DFT results

Formula  Symmetry  System  Theory  Remark  Result  experiment
RbYS2  R-3m  neutral S vacancy, 28-atom cell  DFT-HSE06  -  theoretical largest energy gap near the Fermi level 2.729 eV; theoretical E_gap (HOMO-LUMO) 0.601 eV; net spin magnetisation per cell 0.000 μB; maximum local spin moment 0.000 μB  RbYS2 (R-3m): band gap = 4.04 eV (doped, band edge in photoluminescence excitation)
BaSrZnAs2  P3m1  -  DFT (LDA)  doubtful  electronic density of states near the Fermi level (within about 0.2 eV) 0.127 states/eV per atom  -
AsBaCdF  P4/nmm, no. 129  -  PET-MAD-S 1.6 (machine-learned potential)  -  formation enthalpy -2.11 eV per atom  -
Ge3NP7Sn3  P-6, no. 174  -  MACE-MPA-0 (machine-learned potential)  -  formation enthalpy 0.07 eV per atom  -
(110)-oriented CCr2NNb2 surface  P4mm, no. 99  6.4 Å film  DFT-r2SCAN  doubtful  work function Φ 3.99 eV  -
BiInIr  F-43m, no. 216  Sb(Bi), 1 in 8  TPSS  -  electronic density of states near the Fermi level (within about 0.4 eV) 0.479 states/eV per atom  -
PdNiSi2  Pmn21  (100) surface, 8.5 Å film  DFT-PBEsol  -  work function Φ 4.81 eV  -
CoIr3Mn4Si4  Pm, no. 6  -  PET-OMat-S (machine-learned potential)  -  shear modulus (VRH average) 76.20 GPa; Hill-averaged Young's modulus 196.6 GPa; highest Gamma-point phonon wavenumber of the calculated cell 449.5 1/cm; E_mix (ref. MnCoSi and MnIrSi, both Pnma) 9.477 meV/atom; polycrystalline Poisson's ratio ν (Hill average) 0.290; longitudinal wave velocity of the polycrystalline aggregate 5.095 km s⁻¹  -
S4SnZr  P2/m, no. 10  -  DFT-HSE06  -  theoretical Eg 0.47 eV  -
LaO3Y  P3m1, no. 156  Ti(Y), under -1.2% of biaxial strain in the (0001) plane, 25% Ti  WC  -  net spin magnetisation per cell 1 μB; maximum local spin moment 0.320 μB  -
(11-20)-oriented theta-NTa surface  -  13.2 Å film  r2SCAN+rVV10  doubtful: it includes the strain energy of another functional's geometry  surface energy γ 3.81 J m-2  -
ordered MoS0.5Se1.5  P3m1, no. 156  V(S)⁰, 24-atom cell  PBE+D3(BJ)  -  average outward breathing displacement of the defect's nearest neighbours -0.022 angstrom; displacement d_max of the most displaced host atom 0.041 angstrom  -
ordered Mo0.5W0.5IrO4  P-1, no. 2  -  DFT-PBEsol  -  electronic density of states near the Fermi level (within about 0.4 eV) 0.417 states/eV per atom; spin polarization near EF 21.94 %; E_mix (ref. WIrO4 and MoIrO4, both P21/c) -8.260 meV/atom  -
(010)-oriented O2Si surface  Cc, no. 9  8.8 Å film  BLYP+D3(BJ)  doubtful: it includes the strain energy of another functional's geometry  surface energy γ 1.85 J m-2  O2Si (amorphous): mean surface energy = 0.259 J/m² (296 K, surface enthalpy, dried precipitated silica gel, heat of solution calorimetry)
In2AlP3  P3m1  (11-20) surface, 8.2 Å film  DFT-HSE06  -  theoretical minimum direct band gap 2.322 eV  -
(100)-oriented ε-Cu3Sn surface  Pmmn, no. 59  8.5 Å film  DFT-PBEsol  -  work function Φ 4.69 eV  -